[DFT-HSE06] monoclinic Pt₂SSe₂Te (space group P2₁): calculated minimum direct energy gap = 1.887 eV
[DFT-HSE06] monoclinic K₂CdSbH (space group P2₁/m), (100) surface, slab thickness = 7.1 Å: calculated minimum direct energy gap = 1.233 eV
[mTASK] Bi2O2BrI (space group P4mm): calculated minimum direct energy gap = 3.212 eV
[HSE03] NaCl-type SnSe, (110) surface, slab thickness = 8.4 Å: calculated minimum direct energy gap = 1.007 eV [measured: bulk SnSe (orthorhombic, Pnma): smallest direct gap = 1.2 eV (300 K)]
[r²SCAN+D3(BJ)] monoclinic YHOSe (space group P2₁/m), (010) surface, slab thickness = 11.8 Å: calculated minimum direct energy gap = 2.932 eV
[HISS] tetragonal AgCl (space group P4₂/mnm), (110) surface, slab thickness = 12.5 Å (remark: doubtful: the cells may differ in a second way, such as a distortion that only some of them made, so their differences needn't come from the stated change): calculated minimum direct energy gap = 3.448 eV [measured: bulk AgCl (Fm-3m): smallest direct gap = 5.1 eV (roughly, at an unstated temperature, from the absorption edge)]
[DFT-HSE06] ZnTe (space group Pmmn), (010) surface, 19.8 Å film: calculated minimum direct energy gap = 2.259 eV [measured: bulk ZnTe (F-43m): band gap = 2.26 eV (bulk)]
[HISS] Rb2KRhF6 (space group Fm-3m), (110) surface, 6.3 Å film: calculated minimum direct energy gap = 5.552 eV